GaP by DFT-PBEsol -> mean atomic volume 20.2 Å3/atom [lab value: volume 20.24 Å³/atom (diffraction)]
Cd2SSe (R-3m) by DFT-PBE -> near-Fermi-level density of states (DOS, window half-width ≈ 0.4 eV) 0.116 states/eV per atom
β-quartz BeF2, (10-11) surface plane, 13.3 Å thick film by DFT-PBEsol -> surface energy per unit area 0.70 J m-2
theta-Al2O3, (100) surface plane, 11.5 Å thick film by HSE06@PBE -> calculated VBM–CBM gap 6.22 eV [lab value: bulk Al2O3 (θ, C2/m): band gap 7.4 eV]
MoSi2-type Al2Fe, (110) surface plane, 8.4 Å thick film by MEAM (force field) -> surface energy per unit area 1.06 J m-2
trigonal CHf5N5Ta (P3m1, #156), neutral C self-interstitial, 36-atom cell, μ_i = μ_i(pure element) by DFT-PBEsol (remark: doubtful) -> energy of formation 3.92 eV
tetragonal AlC2GaTi6 (P4/mmm, #123), Ti-site Mg (site 3 of 3), 8.33% Mg-doped by PW91 -> near-Fermi-level density of states (DOS, window half-width ≈ 0.4 eV) 0.655 states/eV per atom
trigonal S2SeZn3 (P3m1, #156), (11-20) surface plane, 3.9 Å thick film by DFT-PBEsol -> surface energy per unit area 0.39 J m-2
rhombohedral CdMgO6Sn2 (R3, #146), neutral Cu interstitial, 40-atom cell, μ_i = μ_i(pure element) by DFT-r2SCAN -> energy of formation 3.63 eV
perovskite BaO3Sn by rigid-ion Morse (force field) -> mean atomic volume 14.0 Å3/atom [lab value: volume 13.87 Å³/atom (diffraction)]
monoclinic Se4SnZr (P2/m, #10), Sn-site Bi, 1/4 substitution by PBE+D3(BJ) -> lattice parameter along the a axis 5.940 Å, lattice parameter b 3.797 Å, unit-cell parameter c 6.782 Å, mean dopant-site bond length (CN = 6) 2.892 Å, relative change in volume per atom 1.331 %
WMoTe4 (Pmn21) by PBE+D3(BJ) -> mean atomic volume 24.5 Å3/atom
hexagonal Al5Mo (P6322, #182), (10-10) surface plane, 12.7 Å thick film by DFT-r2SCAN -> mean nearest-neighbor separation 2.680 Å, slab thickness d between the centres of the outermost atoms 11.25 Å, shortest nearest-neighbor distance 2.584 Å
zinc-blende CdSe (F-43m, #216), (110) surface plane, 13.2 Å thick film by PET-MAD-S 1.6 (machine-learned potential) -> surface energy per unit area 0.36 J m-2
L11 CuNi by optB88-vdW (remark: doubtful: it includes the strain energy of another functional's geometry) -> E_form 0.03 eV atom⁻¹
trigonal CuLiSn2 (P-3m1, #164), (11-20) surface plane, 8.5 Å thick film by DFT-PBE -> near-Fermi-level density of states (DOS, window half-width ≈ 0.2 eV) 0.395 states/eV per atom